DFT results

DFT-PBEsol predicts that rock-salt cesium fluoride(110) surface [Fm-3m] (12.6 Å film) has an electron affinity of 0.73 eV.
r²SCAN+D3(BJ) predicts that c-boron phosphide(110) surface (6.4 Å film) has an ionization potential of 5.98 eV.
DFT-PBEsol gives Ge substituting for Si in C40 vanadium disilicide (16.7% Ge) a density of states within about 0.4 eV of the Fermi level of 0.473 states/eV per atom.
DFT-PBEsol predicts that neutral H at an interstitial site in rhombohedral MgHgSeTe [R3m] (28-atom cell) has a theoretical widest gap near the Fermi level of 0.549 eV and a theoretical gap between filled and empty levels of 0.000 eV.
DFT-PBEsol gives orthorhombic Ag2CuSn(100) surface [Pmn21] (4.6 Å film) a work function of 4.53 eV.
DFT-PBEsol predicts that a (001) film of WNbSi4 (about 12 Å thick, with As for the outermost Si) has a density of states within about 0.2 eV of the Fermi level of 0.457 states/eV per atom.
DFT-PBEsol gives monoclinic zinc tantalate (ZnTa2O6) [C2] a shortest distance between two atoms of 1.807 Å.
DFT-PBEsol predicts that K2RhF6 [P-3m1] has an energy of formation of -2.22 eV per atom.
DFT-PBE predicts that alpha-tungsten trioxide [P4/ncc] has a lattice constant a of 5.340 Å, a lattice constant c of 7.970 Å, a density of 6.775 g/cm³, a mean distance to the nearest neighbour of 1.842 Å and a shortest distance between two atoms of 1.769 Å. Experimentally, it has a = 5.288, c = 7.863 Å (diffraction). Experimentally, WO3 (P21/c) has a density of 7.16 g/cm³.
DFT-PBE predicts that cubic perovskite barium stannate has a shear modulus (Hill average) of 91.95 GPa, a Young's modulus (Hill average) of 222.7 GPa, an elastic constant C11 of 251.7 GPa, an elastic constant C12 of 66.93 GPa, an elastic constant C44 of 91.68 GPa and a Poisson's ratio (Hill average) of 0.211. In the lab, it shows a shear modulus of 99.9 GPa (ceramic, 298 K, 95% dense), a Young's modulus of 244 GPa (ceramic, 298 K, 95% dense) and a Poisson's ratio of 0.221 (polycrystal, 95% dense, ultrasonic pulse-echo).
DFT-PBEsol gives CaBe2As2 [P-3m1] a theoretical smallest direct gap of 1.337 eV.
DFT-PBEsol gives hexagonal ZrTiInC [P-6m2] a lattice constant a of 3.224 Å and a lattice constant c of 14.51 Å.
PET-OMat-S (machine-learned potential) gives orthorhombic GaSbSTe2 [Imm2] an energy of formation of -0.05 eV per atom.
vdW-DF-cx gives Pb substituting for Y in LaYO3 [P3m1] (1 in 6) (remark: doubtful: it includes the strain energy of another functional's geometry) a substitution energy of 7.29 eV.
rigid-ion Morse (force field) predicts that tetragonal MgZnO2(001) surface [I41/amd] (8.6 Å film) has a surface energy of 1.06 J/m².
DFT-PBE gives monoclinic Ga2Ge2O7(001) surface [C2/c] (13.9 Å film) an ionization potential of 7.35 eV.
MACE-MPA-0 (machine-learned potential) gives α-TiO [C2/m] an energy of formation of -2.58 eV per atom. Experimentally, TiO (C2/m) has a formation enthalpy of -542.7 kJ/mol (monoclinic, 298 K).
HSE06@PBE gives an ultrathin sheet of epsilon-gallium telluride [P-6m2] (1 layer) a theoretical band gap of 2.12 eV. Experiment gives GaTe (C2/m) a band gap of 1.67 eV (nanostructure, 4 layers, room-temperature photoluminescence peak).
DFT-PBEsol predicts that Bi substituting for Sn in cubic Nb4Co4Sn3Pb [P-43m] (1 in 6) has a theoretical widest gap near the Fermi level of 0.936 eV and a theoretical gap between filled and empty levels of 0.000 eV.
PET-OMat-S (machine-learned potential) predicts that beta-tin [I41/amd] has a volume of 28.5 Å³ per atom. As measured, it has a volume of 27.06 Å³/atom (298 K, diffraction).
DFT-PBEsol gives zinc-blende aluminum antimonide(110) surface (6.5 Å film) a surface energy of 0.66 J/m².
MS2 predicts that the (001) surface plane of orthorhombic iron monoboride (FeB) [Pnma] (4.0 Å film) has a net moment of 1.03 μB per atom.
DFT-PBE gives hexagonal VNbC2 [P-6m2] a density of states within about 0.2 eV of the Fermi level of 0.724 states/eV per atom, a mean Fermi velocity of 3.096 10⁵ m/s, a spin polarisation near the Fermi level of 3.52 % and a largest spin moment on one atom of 0.654 μB.
DFT-PBEsol gives a neutral Cr vacancy defect (site 1 of 2) in C14 TaCr2 (36-atom cell) a density of states within about 0.4 eV of the Fermi level of 0.974 states/eV per atom.
DFT-PBEsol predicts that a thin film exposing the (101) face of germanium dioxide (GeO2) (about 7 Å thick, with S for the outermost O) has an ionization potential of 6.21 eV.
r²SCAN+SOC predicts that monoclinic YAl2N3(100) surface [P21/m] (5.6 Å film) (remark: doubtful: it includes the strain energy of another functional's geometry) has a surface energy of 3.13 J/m².
PW91 predicts that the (001) surface of η-AuSn4 [Ccce] (13.1 Å film) has a theoretical band gap of 0.00 eV.
HSEsol predicts that w-boron nitride(10-10) surface [P63mc] (8.8 Å film) has a theoretical band gap of 5.13 eV. When bulk BN (hexagonal, P63/mmc) is measured, the band gap is 6.4 eV (approximate).
PET-OMat-S+D3(BJ) (machine-learned potential) gives In substituting for Sn in orthorhombic SnSiO4 [Cmmm] (1 in 4) a substitution energy of 2.07 eV.
DFT-PBE predicts that trigonal Ce2ZrO6(10-10) surface [P-3m1] (6.6 Å film) has an ionization potential of 5.67 eV.
WC predicts that a neutral Si vacancy defect (site 2 of 2) in trigonal SnSi2Ge3 [P3m1] (24-atom cell, from the pure elements) (remark: doubtful: it includes the strain energy of another functional's geometry) has a defect formation energy of 2.15 eV.
PBEsol+D3(BJ) predicts that an ultrathin sheet of rhombohedral cadmium chloride (CdCl2) [R-3m] (1 layer) has an ionization potential of 7.97 eV.